Task: estimate the SOGGA11 result for Ir2RhSe8 [P-1].
Answer: volume per atom 18.6 Å³/atom

Task: estimate the DFT-HSE06 result for CdZn3S4 [I-42m].
Answer: volume per atom 21.2 Å³/atom

Q: What does DFT-HSE06 give for SrPd2Si2 [P4/nmm]?
A: The volume per atom is 18.5 Å³/atom.

Task: estimate the DFT-PBEsol result for CaCoRuGe2 [F222] (F222 site ordering).
Answer: volume per atom 16.8 Å³/atom

Task: estimate the PET-MAD-S 1.6 (machine-learned potential) result for CGe13Si2 [P3m1] ((0001) in-plane biaxial strain of +1%).
Answer: volume per atom 21.5 Å³/atom

Task: estimate the DFT-r2SCAN result for InGa2AlAs4 [I-4].
Answer: volume per atom 24.1 Å³/atom

Task: estimate the GFN1-xTB (tight binding) result for TiS [P-6m2] (at 16 GPa).
Answer: volume per atom 13.9 Å³/atom
When TiS (R-3m) at ambient pressure is measured, the volume is 14.86 Å³/atom (diffraction).

Q: What does DFT-HSE06 give for Hf7Ni6 [R-3m]?
A: The volume per atom is 16.2 Å³/atom.

Q: What does DFT-PBEsol give for MgIn2HfO6 [R-3] (under uniaxial strain of -0.5% in the [1-100] direction)?
A: The volume per atom is 12.3 Å³/atom.

Q: What does DFT-r2SCAN give for Ca2IrGaO6 [C2/m] ((010) in-plane biaxial strain of -0.75%)?
A: The volume per atom is 11.3 Å³/atom.

Q: What does DFT-r2SCAN give for Mo3CrN4 [R-3m]?
A: The volume per atom is 9.8 Å³/atom.

Task: estimate the PET-MAD-S 1.6+D3(BJ) (machine-learned potential) result for MgHg2ZnTe4 [P-4m2].
Answer: volume per atom 32.6 Å³/atom

Task: estimate the DFT-HSE06 result for Cd4S3Se [Pmc21].
Answer: volume per atom 26.4 Å³/atom

Task: estimate the DFT-PBEsol result for CuSb [P21/m] (at 4 GPa).
Answer: volume per atom 17.6 Å³/atom

Q: What does GFN1-xTB (tight binding) give for TiNbV2N4 [P4/mmm] ((110) in-plane biaxial strain of +2%)?
A: The volume per atom is 8.2 Å³/atom.

Q: What does DFT-PBEsol give for Ba2Fe2O5 [P4/mmm] (spins parallel)?
A: The volume per atom is 13.3 Å³/atom.